First-principles data

cubic SrPb$_3$ (Pm$\bar{3}$m) | optB88-vdW | cell volume per atom: 32 Å³/atom; vs experiment: SrPb3 (P4/mmm): volume = 30.84 Å³/atom (diffraction)
ScZr3N4 (Pm-3m) | r2SCAN | cell volume per atom: 12 Å³/atom
rhombohedral Ag$_2$PbMnCl$_6$ (R$\bar{3}$) | PET-OMat-S (machine-learned potential) | cell volume per atom: 27 Å³/atom
Si2Sb2Te3S3 (P1, no. 1) | SevenNet-l3i5+D3(BJ) (machine-learned potential) | cell volume per atom: 27 Å³/atom
tetragonal WCr (P4/nmm) | SevenNet-0 (machine-learned potential) | cell volume per atom: 14 Å³/atom
rhombohedral BeCd$_2$ZnS$_4$ (R3m) | PBEsol | cell volume per atom: 21 Å³/atom
tetragonal YRuSb$_2$ (P4/nmm) | r2SCAN+SOC | cell volume per atom: 23 Å³/atom
tetragonal KGaPo$_2$ (I4/mcm) | r2SCAN | cell volume per atom: 35 Å³/atom
orthorhombic ordered RbCl$_{0.2}$I$_{0.8}$ (Immm) | PET-OMat-S (machine-learned potential) | cell volume per atom: 50 Å³/atom
Hf2CN4 (P-3m1) | PBEsol | cell volume per atom: 12 Å³/atom
trigonal ordered Hf$_{0.25}$Zr$_{0.75}$Re$_2$ (P3m1) | r2SCAN | cell volume per atom: 17 Å³/atom
RuRh2 (I4/mmm) | PBEsol | cell volume per atom: 13 Å³/atom
triclinic Te$_2$O$_3$F$_2$ (P$\bar{1}$) | HSE06+D3 | cell volume per atom: 15 Å³/atom
monoclinic ordered CsHgBrI$_{1.5}$Cl$_{0.5}$ (Pm) | SevenNet-0 (machine-learned potential) (remark: doubtful: it relaxed to a cell whose proportions differ from the given one's by over 8%) | cell volume per atom: 50 Å³/atom
tetragonal YSc$_2$ZrSb$_2$ (I4mm) | r2SCAN | cell volume per atom: 24 Å³/atom
LuPd2Au2 (C2/m) | PET-OMat-S (machine-learned potential) | cell volume per atom: 18 Å³/atom
monoclinic ordered InTa$_{0.5}$Nb$_{0.5}$O$_4$ (P2) | MS2 | cell volume per atom: 12 Å³/atom
monoclinic TaOs (C2/c) | PBEsol | cell volume per atom: 16 Å³/atom
Ti3Fe4Ga (P4/mmm) | MACE-MPA-0 (machine-learned potential) | cell volume per atom: 13 Å³/atom
ScPO3 (R3m) | WC | cell volume per atom: 14 Å³/atom
tetragonal Ti$_3$NbFe$_2$ (P4/mmm) | MACE-MPA-0 (machine-learned potential) | cell volume per atom: 15 Å³/atom
monoclinic IrIBr$_2$ (C2) | rev-vdW-DF2 | cell volume per atom: 30 Å³/atom
monoclinic ZrTiAg (Cm) | r2SCAN | cell volume per atom: 19 Å³/atom
W2BC2 (Imm2) | N12 | cell volume per atom: 9 Å³/atom